Simulation summary

Sc4AsTeSeS in P2/m | PET-OMAD-S (machine-learned potential) | cell volume per atom: 20.2 Å^3/atom
LuY7C3N in R3m, at 1.5 GPa | r2SCAN | cell volume per atom: 21.7 Å^3/atom
HfSn3S7Se in R3m, -2.4% biaxial strain in the (0001) plane | r2SCAN | cell volume per atom: 23.2 Å^3/atom
OsO3 in P6/mmm | r2SCAN+SOC | cell volume per atom: 10.4 Å^3/atom
Sr6TeS4Se in C2/m, at 1.5 GPa | PBEsol | cell volume per atom: 27.9 Å^3/atom
La5BaS8 in I-4 | PET-OMat-S (machine-learned potential) | cell volume per atom: 24.8 Å^3/atom
BiAuNa2 in Cmcm | WC | cell volume per atom: 26.2 Å^3/atom
Na4Y2ScInS8 in C2/m, +1% biaxial strain in the (100) plane | PBEsol | cell volume per atom: 21.5 Å^3/atom
A15 PtV3 in Pm-3n, at 3 GPa | r2SCAN | cell volume per atom: 13.6 Å^3/atom [experiment: PtV3 (Pm-3n) at ambient pressure: volume = 13.89 Å³/atom (diffraction)]
Cu2PtCo2Mn3 in Fmm2 | PBEsol (remark: doubtful) | cell volume per atom: 11.9 Å^3/atom
Al4GaB3N8 in P3m1 | rev-vdW-DF2 | cell volume per atom: 13.2 Å^3/atom
Al8As3Sb5 in R3m, R3m order with 38% unlike pairs | MACE-MPA-0 (machine-learned potential) | cell volume per atom: 27.3 Å^3/atom
AlMnRuZr in F-43m, +0.8% [001] uniaxial strain | PET-OMat-S (machine-learned potential) | cell volume per atom: 15.3 Å^3/atom
Ru3ZrGe2Si2 in Pm | SG4 | cell volume per atom: 14.5 Å^3/atom
Sn3Rh5 in Cmmm, (001) in-plane biaxial strain of -2.4% | r2SCAN | cell volume per atom: 15.6 Å^3/atom
Mn7Ir in Fm-3m, -0.5% [001] uniaxial strain | MACE-MPA-0 (machine-learned potential) | cell volume per atom: 11.8 Å^3/atom
La3Te4 in I-43d, +2% [110] uniaxial strain | MACE-MPA-0 (machine-learned potential) | cell volume per atom: 32.8 Å^3/atom [experiment: unstrained La3Te4 (I-43d): volume = 31.88 Å³/atom (diffraction)]
CdHgMg2Se4 in P31m | PET-OMat-S+D3(BJ) (machine-learned potential) | cell volume per atom: 27.5 Å^3/atom
stannite Cu2CdGeSe4 in I-42m, -2.4% uniaxial strain along [110] | r2SCAN | cell volume per atom: 22.9 Å^3/atom
SnCdCs2TeSe3 in Cmm2 | PBEsol | cell volume per atom: 33.8 Å^3/atom
FeN in I4/mmm | BEEF-vdW | cell volume per atom: 8.7 Å^3/atom [experiment: FeN (F-43m): volume = 9.99 Å³/atom (diffraction)]
SnV3O8 in P2, (100) in-plane biaxial strain of +1.5% | r2SCAN | cell volume per atom: 10.4 Å^3/atom
WLi2NaF6 in R-3 | r2SCAN (remark: doubtful: a missing or small moment may come from starting with too little spin, or none) | cell volume per atom: 11.9 Å^3/atom
ordered In0.875Al0.125Sb in Amm2, -2% [010] uniaxial strain | HSE06 | cell volume per atom: 33.9 Å^3/atom